DFT results

Hf2MoN3 (No. 164) / WC / volume: 11.0 Å³/atom
aluminum monophosphide, 2D sheet / PBE / ionization potential: 5.35 eV
lanthanum orthotantalate (No. 36) / PBEsol / density: 7.872 g/cm³ / mean distance to the nearest neighbour: 2.020 Å / lattice constant a: 3.945 Å / lattice constant b: 14.65 Å / lattice constant c: 5.603 Å / mean distance from the La site to its 7 nearest neighbours: 2.515 Å [measured: a = 3.946, b = 14.706, c = 5.664 Å (diffraction, on the paper's own axes)]
hafnium(IV) selenide, 2D sheet, +2.4% in-plane uniaxial strain perpendicular to the shortest lattice vector, other dimensions fixed / HSE06@PBE / computed band gap: 1.30 eV
rock-salt cadmium(II) telluride (No. 225), ε_biax = -4.5% in the (001) plane / r2SCAN / volume: 26.8 Å³/atom [measured: unstrained CdTe (F-43m): volume = 34.01 Å³/atom (diffraction)]
WMo3S8 (No. 25), ε_biax = +3% in the (010) plane / LDA / hole mass (harmonic mean over directions): 0.641 m_e
Mg2InGa3O8 (No. 166), ε_biax = -1.6% in the (0001) plane / PBEsol (remark: doubtful) / hole mass (harmonic mean over directions): 1.465 m_e
InB2PAs2 (No. 156) / LDA / formation energy: 0.13 eV/atom
InGaN2 (No. 115), +1% biaxial strain in (001), no Poisson relaxation / LDA / energy relative to the unstrained cell: 2.906 meV/atom / mean in-plane stress, positive in tension: 3.465 GPa
Al2TeSe (R3m) / PBE+D3(BJ) / hole mass (harmonic mean over directions): 0.327 m_e / shear modulus (Hill average): 17.06 GPa / Young's modulus (Hill average): 42.61 GPa / elastic constant C11: 80.85 GPa / elastic constant C12: 20.98 GPa
FePt2 (No. 139), in the unit cell of FeNi2 / PBE / mean distance to the nearest neighbour: 2.434 Å / mean distance from the Pt site to its 12 nearest neighbours: 2.534 Å
HfSn3O8 (No. 121), at p = 7.5 GPa / HSE06@PBE / computed smallest direct gap: 3.938 eV
ScInAlN3 (No. 156), uniaxial [11-20] strain of +0.75% / HSE06 / computed smallest direct gap: 2.963 eV
Ti2Ru3RhAl2 (No. 123), ε_biax = +1% in the (001) plane / r2SCAN / density of states within about 0.2 eV of the Fermi level: 0.322 states/eV per atom / energy relative to the unstrained cell: 3.404 meV/atom / mean in-plane stress, positive in tension: 4.347 GPa
fluorite-type nickel disilicide, uniaxial [001] strain of +2.4% / GFN1-xTB (tight binding) / energy relative to the unstrained cell: -0.733 meV/atom / uniaxial stress, positive in tension: -0.411 GPa
Cu5Co3 (No. 187) / SevenNet-l3i5 (machine-learned potential) / volume: 12.4 Å³/atom